DFT results

Compound	Space group	System	Method	Theoretical smallest direct gap [eV]	experiment
CsCdBr3	P63/mmc	-0.5% uniaxial strain along [0001]	r2SCAN	3.417	unstrained CsCdBr3 (P63/mmc): optical gap 4.1 eV (experimental value quoted from earlier work)